Bi$_{2}$GeO$_{5}$ (Cmc2$_{1}$), neutral F at an interstitial site, periodic cell with 32 atoms | r2SCAN+rVV10 | M$_{tot}$ per cell 1 μ_B | maximum site-projected spin moment 0.256 μ_B
Co$_{2}$YB$_{2}$ (I4/mmm), (101) surface plane, thickness t = 13.3 Å | r²SCAN | electronic density of states near the Fermi level (within about 0.2 eV) 0.426 states/eV per atom
Zn$_{2}$CdS$_{2}$Se (Cm) | GGA-PBE | lattice parameter a 15.00 angstrom | lattice constant b 4.008 angstrom | unit-cell edge length c 9.623 angstrom | conventional unit cell angle β 105.9 deg
chalcopyrite AgGaSe2 (I-42d) | GGA-PBEsol | calculated bandgap energy 0.23 eV; vs measured: band gap = 1.83 eV (direct)
Nb4V2C3 (C2/m), (110) surface, 12.0 Å film | GGA-PBE | calculated bandgap energy 0.00 eV
W$_{3}$GeSi$_{5}$ (Fmm2) | optB86b-vdW (remark: doubtful) | electronic density of states near the Fermi level (within about 0.2 eV) 0.095 states/eV per atom
PdPtSi$_{2}$ (P2$_{1}$/m), Fe incorporated on the Pd sublattice, at a (010) biaxial strain of -3% (ordered structure's axes), site fraction 1/8 | SevenNet-0 (machine-learned potential) | energy of substitution 0.17 eV
CrB$_{4}$ (Immm), (110) surface plane, thickness t = 4.9 Å | MACE-MPA-0 (machine-learned potential) | specific surface energy 2.22 J/m²
wurtzite ZnTe, (10-10) surface plane, thickness t = 7.4 Å | PBE0@PBE | calculated bandgap energy 3.33 eV; vs measured: ZnTe (P63mc): band gap = 2.3 eV (nanostructure, micro-photoluminescence of single nanowires at room temperature)
B1 HfN, neutral Hf vacancy, 54-atom supercell, Hf-rich conditions | r2SCAN+rVV10 (remark: doubtful: it includes the strain energy of another functional's geometry) | formation energy 1.71 eV
MnP-type WP (Pnma) | MACE-MPA-0 (machine-learned potential) | formation energy -0.42 eV atom⁻¹
Ni$_{2}$FeMn (I-4m2), (100) surface plane, thickness t = 7.1 Å | GGA-PBE | net magnetization 1.94 Bohr magnetons per atom